Calculations on Ta2WN3 in R32 with SevenNet-l3i5 (machine-learned potential) yield a min. optical phonon freq. at Γ (imag. as negative) of 66.01 cm-1.
With WC, we obtain for MnFe2PdNi8 in Pmmm a V/N of 11 Å^3/atom.
Calculations on HfZr2Ti3N6 in C2/m with r²SCAN yield a DOS within ~0.4 eV of E_F of 0.421 states/eV per atom.
Calculations on LaRu3Si2 in P6/mmm, No. 191 with PBE+rVV10L yield a DOS within ~0.2 eV of E_F of 0.935 states/eV per atom.
With PBE+D3, we obtain for MgZnO2 in R3m (+1.6% biaxial strain in the (0001) plane) a calculated band gap E_g of 1.5 eV. Experimentally, MgZnO2 (alloy, P63mc) has a band gap of 4.5 eV (film).
Calculations on Al3V3N8 in Pm, No. 6 (+0.5% (100) biaxial strain) with SevenNet-l3i5 (machine-learned potential) yield an elastic strain energy of 0.396 meV atom⁻¹ and an average in-plane normal stress (+ tensile, − compressive) of 0.996 GPa.
Calculations on CuFeOTe in P4/nmm, No. 129 (+1.2% (001) biaxial strain) with rev-vdW-DF2 yield an ε_zz (z normal to the (001) plane) of -0.660 %.
With LDA, we obtain for GaAlAsBi in I212121 (-1% biaxial strain in the (001) plane) a V/N of 26 Å^3/atom.
With r2SCAN+rVV10, we obtain for GeSSe in C2/m, No. 12 (remark: doubtful: it includes the strain energy of another functional's geometry) a formation energy per atom of -0.2 eV/atom.
With PBEsol, we obtain for Hg2SeS in P-4m2 (on the lattice of Cd2SeS) a single-crystal elastic constant C44 of 15.50 GPa, a Poisson's ratio from the Hill-averaged bulk and shear moduli of 0.411, a longitudinal sound velocity v_l (polycrystalline) of 3.138 km/s, a shear sound speed (polycrystalline) of 1.220 km/s and a θ_D from elastic constants of 138.2 K.
With PBE, we obtain for Ga3Al2As3Sb2 in I-4m2, No. 119 (P = 6 GPa) a volume change of -8.477 %.
With PBE, we obtain for TaNb3O8 in Cmmm (+1% uniaxial strain along [001], other dimensions held) a calculated band gap E_g of 0.0 eV.